Simulation summary

GGA-PBE predicts that YTa4Se4S4 [F-43m] has a mean atomic volume of 23 Å³ per atom.
GGA-PBE predicts that KH3 [Cmcm] has a mean atomic volume of 15 Å³ per atom.
HSEsol predicts that CsCl-type caesium auride has a mean atomic volume of 38 Å³ per atom. Experimentally, it has a volume of 38.60 Å³/atom (293 K, diffraction).
GGA-PBE gives Mo2SF [P-6m2] a modulus of elasticity in shear of 67 GPa and a Young's modulus of 178 GPa.